Calculated properties

Within r²SCAN+D4, orthorhombic calcium tin oxide CaSnO3 (#62) is found to have a lattice constant a of 5.673 Å, a lattice constant b of 7.876 Å and a lattice constant c of 5.500 Å. When it is measured, a = 3.92 Å (perovskite, cubic or pseudocubic perovskite cell, on the paper's own axes).

B2 IrLu was studied in DFT (PBE), where its lattice constant a equals 3.364 Å. Measurements on it find a = 3.33 Å (CsCl type).

blue gold (In2Au) was studied in rev-vdW-DF2, where its lattice constant a equals 6.639 Å. As measured, it has a = 6.517 Å (CaF2 type).

NbGdBa2O6 double perovskite (#87) was studied in PBE0, where its lattice constant a equals 5.979 Å and its lattice constant c equals 8.542 Å. Experimentally, NbGdBa2O6 (I4/m) has a = 5.996, c = 8.515 Å (powder, 295 K, combined synchrotron X-ray and neutron Rietveld refinement).

YAH (AlYO3) was studied in revTPSS, where its lattice constant a equals 3.468 Å and its lattice constant c equals 11.383 Å. Measurements on AlYO3 (P63/mmc) find a = 3.678, c = 10.52 Å (hexagonal).

Within r2SCAN meta-GGA, rhombohedral Bi (#166) is found to have a lattice constant a of 4.543 Å and a lattice constant c of 12.282 Å. Experimentally, it has a = 4.56, c = 11.87 Å (single crystal).

Within r²SCAN+rVV10, epsilon-FeSi (#198) is found to have a lattice constant a of 4.435 Å. As measured, FeSi (P213) has a = 4.487 Å (FeSi type).

trigonal Na2SO3 (#147) was studied in revPBE+D3, where its lattice constant a equals 5.489 Å and its lattice constant c equals 6.029 Å. Experimentally, Na2SO3 (P-3) has a = 5.451, c = 6.152 Å (hexagonal).